DFT results

Task: estimate the HSE06 result for CaO2 [Pa-3].
Answer: calculated smallest direct band-gap energy E_g,dir 5.73 eV

Task: estimate the r2SCAN result for the (101) tetragonal SrLa2Sc2O7 surface [#139].
Answer: ionization potential 4.16 eV

Q: What does r2SCAN give for La3SbO3 [C2/m]?
A: The average volume per atom is 22.2 Å3/atom.
In the lab, it shows a volume of 22.02 Å³/atom (293 K, diffraction).

Task: estimate the PBEsol result for the (01-15) rhombohedral MoB3 surface [#166].
Answer: work function Φ 4.26 eV

Q: What does r2SCAN+rVV10 give for HgAlSbTe [R3m]?
A: The calculated smallest direct band-gap energy E_g,dir is 0.59 eV.

Task: estimate the PBEsol result for cubic ScAu2In [#225].
Answer: ΔE_f -0.67 eV per atom

Task: estimate the r2SCAN result for A-type Pr2O3 [P-3m1].
Answer: shear modulus 46 GPa and tensile modulus 123 GPa

Q: What does r2SCAN+U give for the (10-11) triclinic Y7ScCr8Te8O48 surface [#2] (remark: may be polar)?
A: The surface energy γ is 1.33 J/m^2.

Task: estimate the PBEsol result for the (10-12) trigonal Ti9C2N4 surface [#165].
Answer: surface energy γ 2.39 J/m^2

Task: estimate the G0W0 from r2SCAN (with r2SCAN's spin-orbit coupling added) result for Ba2YAgO4 [P4/mmm].
Answer: calculated spin-orbit-corrected G0W0 minimum direct gap 3.60 eV and smallest vertical gap minus band gap by single-shot GW including spin-orbit effects 0.17 eV

Task: estimate the r2SCAN+rVV10 result for cubic YPtBi [#216].
Answer: shear modulus 48 GPa and tensile modulus 124 GPa

Q: What does r2SCAN, averaged at 300 K, over all directions give for low-temperature Ag7PS6 argyrodite?
A: The avg. m_h* is 4.89 m₀.

Task: estimate the HSE06 result for Ba5Cr5O14 [P-3m1].
Answer: calculated band gap 0.30 eV

Task: estimate the r2SCAN+rVV10 result for orthorhombic Nb5Al [#65].
Answer: elongation of the Wulff polyhedron 1, Wulff shape flatness 1.054, fractional area of the dominant set of symmetry-equivalent faces on the Wulff polyhedron 31 %, weighted surface energy γ̄ (Wulff shape) 2.52 J/m^2, formation energy E_f of 5 nm NPs 0.220 eV per atom and ECS sphericity 0.95

Q: What does r2SCAN+rVV10 give for rhombohedral ScAsO3 [#160]?
A: The ΔE_f is -2.57 eV per atom.

Q: What does DD-r2SCANH with spin-orbit coupling give for tetragonal Ba2OTe [#129]?
A: The calculated band gap is 3.06 eV.
In experiments on Ba2OTe (P4/nmm), the band gap is 2.93 eV (single crystal, optical absorption edge).

Q: What does r2SCAN+rVV10 give for monoclinic Ag8Cd4FeSn3Se12S4 [#8]?
A: The magnetization M is 0.13 Bohr magnetons per atom.

Q: What does r2SCAN give for cubic SrTi7Co16Ge8 [#225]?
A: The magnetization M is 0.44 Bohr magnetons per atom.

Q: What does r2SCAN give for monoclinic CaNiSi [#14]?
A: The density is 3.79 g/cm3, the formation energy with respect to competing phases is -5 meV per atom, the atomization energy per atom is 4.40 eV per atom and the DOS at E_F is 0.29 per eV per atom.

Q: What does r2SCAN give for orthorhombic Ag2O3 [#43]?
A: The calculated band gap is 0.70 eV.

Task: estimate the HSEsol result for orthorhombic CaSc2O4 [#63].
Answer: calculated band gap 4.43 eV

Q: What does r2SCAN give for orthorhombic Ti6AlC4 [#63]?
A: The average volume per atom is 12.1 Å3/atom.

Task: estimate the r2SCAN result for the (001) orthorhombic InAsSe surface [#62] (remark: on (001), C next to In, H to Se).
Answer: activation barrier E_a for CH4(ads) dissociation calculated with the r2SCAN functional 2.77 eV, energy barrier for dissociating gaseous CH4 on the surface (r²SCAN) 2.709 eV, DFT-r2SCAN energy of side-by-side CH4 dissociation products 1.87 eV and TS energy for CH4 bond scission calculated with the r2SCAN meta-GGA 2.71 eV

Task: estimate the r2SCAN+U result for rhombohedral LuZnFeO4 [#160].
Answer: magnetization M 0.00 Bohr magnetons per atom